LDA (VWN) predicts that Cu3IrMg6Rh2 (C2/m, #12) has a calculated VBM–CBM gap of 0.00 eV.
HSE06 gives Cr3Si-type Nb3Rh (uniaxially strained by -0.5% along [110]) a calculated VBM–CBM gap of 0.00 eV. When unstrained Nb3Rh (Pm-3n) is measured, the band gap is 0 eV (a metal, no gap).
r2SCAN0 gives Mg5S3SeTe (Imm2) (at 1 GPa) a calculated VBM–CBM gap of 3.57 eV.
DD-r2SCANH predicts that Ge2STe (Cm, #8) has a calculated VBM–CBM gap of 0.71 eV.